Formula & Symmetry & Case & Method & Remark & Result & experimental value \\
\hline
cubic BN & F-43m, cubic & - & MACE-MPA-0+D3(BJ) (machine-learned potential) & - & volume 5.9 Å³ per atom & volume 5.91 Å³/atom (diffraction) \\
In2GaYN4 & I-4 & - & SevenNet-l3i5 (machine-learned potential) & without LO-TO splitting & top optical phonon 576 cm⁻¹ & - \\
orthorhombic GeO₂ & Pccn, orthorhombic & biaxially strained by +1.5% in the (001) plane & PBEsol & - & energy relative to the unstrained cell 2.372 meV/atom; mean in-plane stress, positive in tension 1.679 GPa & - \\
Ba4Hf3ZrS12 & P-1 & -3% uniaxial strain along [001], other dimensions held & PBEsol & - & hole mass (harmonic mean over directions) 0.335 m_e; energy relative to the unstrained cell 11.24 meV/atom; uniaxial stress, positive in tension -5.086 GPa & - \\
cubic ordered Ba₀.₅Sr₀.₅Hf₀.₅Zr₀.₅O₃ & F-43m, cubic & - & SevenNet-0+D3(BJ) (machine-learned potential) & - & volume 14.6 Å³ per atom & - \\
orthorhombic ordered Sn₀.₄Ge₀.₂Si₀.₄ & Imm2, orthorhombic & under uniaxial strain of +2.4% in the [100] direction, other dimensions fixed & GFN1-xTB (tight binding) & - & energy relative to the unstrained cell 4.812 meV/atom; uniaxial stress, positive in tension 2.357 GPa & - \\
tetragonal strontium lead titanium oxide (Sr₂PbTiO₆) & P4/mmm, tetragonal & - & PBEsol & - & theoretical band gap 0.34 eV & - \\
orthorhombic lead bismuth tantalum oxide (Pb₂BiTaO₆) & Amm2, orthorhombic & biaxially strained by -2.25% in the (001) plane & PBE & doubtful & hole mass (harmonic mean over directions) 0.806 m_e & - \\
NbS2 & - & sheet, on the lattice of NbSe2 & PBEsol & - & lowest optical phonon at the zone centre (negative if imaginary) 194.9 cm⁻¹ & - \\
TiPbPBr & - & sheet, on the lattice of ZrPbPBr & PBEsol & - & density of states within about 0.2 eV of the Fermi level 0.653 states/eV per atom; spin polarisation near the Fermi level 12.54 %; largest spin moment on one atom 0.241 μB & - \\
LaFe2Ge2 & I4/mmm & - & RPBE & - & density of states within about 0.2 eV of the Fermi level 0.842 states/eV per atom & - \\
InGaAlSb3 & P3m1 & - & PBEsol & doubtful & elastic constant C13 26.65 GPa; elastic constant C33 94.52 GPa; elastic constant C44 22.54 GPa & - \\
trigonal Al₂GaB₃N₆ & P3m1, trigonal & sheared by +1.5% between the [11-20] and [1-100] axes & r2SCAN & doubtful & mean electron mass 0.59 electron masses & - \\
trigonal WNbS₂Se₂ & P3m1, trigonal & - & GFN1-xTB (tight binding) & - & lowest optical phonon at the zone centre (negative if imaginary) 14.59 cm⁻¹ & - \\
trigonal ordered Sn₀.₅Si₀.₅C & P3m1, trigonal & biaxially strained by +1.2% in the (0001) plane & PBE & - & lattice constant a 3.389 Å; lattice constant c 16.47 Å; density 5.194 g/cm³; mean distance to the nearest neighbour 2.001 Å; shortest distance from Si to its first shell of neighbours 1.868 Å; longest distance from Si to its first shell of neighbours 2.044 Å & - \\
monoclinic barium lanthanum niobium oxide (Ba₂LaNbO₆) & C2/m, monoclinic & (010) biaxial strain, ε_∥ = +1.5%, ε_⊥ = 0 & r2SCAN & - & theoretical band gap 3.55 eV & - \\
monoclinic MnPSe₃ & C2/m, monoclinic & - & r²SCAN0 & - & theoretical band gap 2.94 eV & MnPSe3 (R-3): band gap 2.5 eV \\
trigonal Bi₂PCl & P3m1, trigonal & - & rev-vdW-DF2 & - & density 7.152 g/cm³; mean distance to the nearest neighbour 2.868 Å; lattice constant a 4.173 Å; lattice constant c 22.37 Å; mean distance from the Bi site to its first shell of neighbours 2.888 Å & - \\
In2AlPSb2 & Cm & +1.6% biaxial strain in the (001) plane & optB88-vdW & - & energy relative to the unstrained cell 3.711 meV/atom; mean in-plane stress, positive in tension 1.190 GPa & - \\
cubic ordered Ba₀.₅Ca₀.₅NbO₃ & Fm-3m, cubic & - & PBEsol & without LO-TO splitting & top optical phonon 753 cm⁻¹ & - \\
ScInO3 & R3c & +0.75% biaxial strain in the (10-10) plane & TPSS & - & mean electron mass 0.38 electron masses & - \\
trigonal CuCoSbP & P3m1, trigonal & - & r2SCAN & - & volume 15.6 Å³ per atom & - \\
orthorhombic lead hafnium selenide (PbHf₃Se₈) & Cmmm, orthorhombic & - & PBEsol & - & lattice constant a 8.988 Å; lattice constant b 9.089 Å; lattice constant c 7.860 Å; density 7.109 g/cm³; mean distance to the nearest neighbour 2.618 Å; shortest distance from Hf to its first shell of neighbours 2.569 Å & - \\
orthorhombic vanadium titanium silicide (VTi₃Si₄) & Pmmm, orthorhombic & biaxially strained by +0.5% in the (001) plane & PBEsol & - & volume 13.8 Å³ per atom & - \\